Simulation summary

DFT (LDA) predicts that Zn$_2$SbI (space group P3m1, trigonal) has a volume of 29.6 Å^3/atom.
DFT-PBEsol gives PdMg (space group P4/mmm) a volume of 15.5 Å^3/atom. In the lab, PdMg (Pm-3m) shows a volume of 15.78 Å³/atom (diffraction).